{"formula": "LaAcCs2Se3S", "sg": "Pm", "xc": "PET-MAD-S 1.6 (machine-learned potential)", "volume [Å³ per atom]": 36}
{"formula": "Nb3S3SeTe2", "sg": "Cm", "xc": "rVV10", "volume [Å³ per atom]": 23}
{"formula": "K2SrMgBi2", "sg": "P-4m2", "xc": "DFT-LDA", "volume [Å³ per atom]": 36}
{"formula": "ZnLuAsO", "sg": "R-3m", "xc": "MACE-MPA-0 (machine-learned potential)", "volume [Å³ per atom]": 17}
{"formula": "Fe3CrZr2", "sg": "R-3m", "xc": "GGA-PBEsol", "remark": "not the ground state", "volume [Å³ per atom]": 14}
{"formula": "ordered Sr0.5Ca0.5S3", "sg": "P-4", "xc": "HSE06 hybrid DFT", "volume [Å³ per atom]": 21}
{"formula": "ScNaS2", "sg": "R3m", "xc": "GGA-PBEsol", "volume [Å³ per atom]": 20}
{"formula": "AlCdIrTi", "sg": "F-43m", "xc": "PET-OMat-S (machine-learned potential)", "volume [Å³ per atom]": 16}
{"formula": "high-pressure clinoenstatite (MgSiO3)", "case": "biaxially strained by -2.25% in the (001) plane", "experiment": "unstrained MgSiO3 (Pbca): volume = 10.41 Å³/atom (diffraction)", "xc": "r2SCAN meta-GGA", "volume [Å³ per atom]": 10}
{"formula": "TaP", "sg": "I41md", "case": "-2.4% uniaxial strain along [001]", "xc": "GGA-PBEsol", "volume [Å³ per atom]": 15}
{"formula": "Rb3ClBr2", "sg": "P-3m1", "xc": "MACE-MPA-0 (machine-learned potential)", "volume [Å³ per atom]": 41}
{"formula": "Ga2ZnPdY", "sg": "I-4m2", "xc": "MACE-MPA-0 (machine-learned potential)", "volume [Å³ per atom]": 19}
{"formula": "Cd3PbSe2Te2", "sg": "Cm", "xc": "GGA-PBEsol", "volume [Å³ per atom]": 32}
{"formula": "Zr3GeO8", "sg": "Pmmm", "experiment": "Zr3GeO8 (I-42m): volume = 10.91 Å³/atom (diffraction)", "xc": "r2SCAN meta-GGA", "volume [Å³ per atom]": 12}
{"formula": "ReSTe", "sg": "F-43m", "experiment": "volume = 21.11 Å³/atom (296 K, diffraction)", "xc": "HISS", "volume [Å³ per atom]": 21}
{"formula": "B2S3", "sg": "Cmc21", "experiment": "B2S3 (P21/c): volume = 20.04 Å³/atom (diffraction)", "xc": "r²SCAN+D3(BJ)", "volume [Å³ per atom]": 14}
{"formula": "Ta4N3", "sg": "I4/mmm", "case": "+0.8% uniaxial strain along [001]", "xc": "PET-OMat-S (machine-learned potential)", "volume [Å³ per atom]": 12}
{"formula": "ZrBa2Li2Se4S", "sg": "Cm", "xc": "PET-OMat-S (machine-learned potential)", "volume [Å³ per atom]": 26}
{"formula": "V2CSi", "sg": "Pmn21", "xc": "HSE06 hybrid DFT", "volume [Å³ per atom]": 11}
{"formula": "RuZrK2O6", "sg": "Fm-3m", "xc": "TPSS", "volume [Å³ per atom]": 13}
{"formula": "BiLi3Te4", "sg": "Cmmm", "xc": "GGA-PBEsol", "volume [Å³ per atom]": 25}
{"formula": "Bi2BeK2Cs2", "sg": "R3m", "xc": "r²SCAN+SOC", "volume [Å³ per atom]": 48}
{"formula": "zinc-blende AlAs", "sg": "F-43m", "case": "-0.75% biaxial strain in the (110) plane", "experiment": "unstrained AlAs (F-43m): volume = 22.67 Å³/atom (diffraction)", "xc": "r2SCAN meta-GGA", "volume [Å³ per atom]": 23}
{"formula": "B2 GaCo", "sg": "Pm-3m", "case": "biaxially strained by +1% in the (111) plane", "experiment": "unstrained GaCo (Pm-3m): volume = 11.98 Å³/atom (diffraction)", "xc": "HSE06 hybrid DFT", "volume [Å³ per atom]": 12}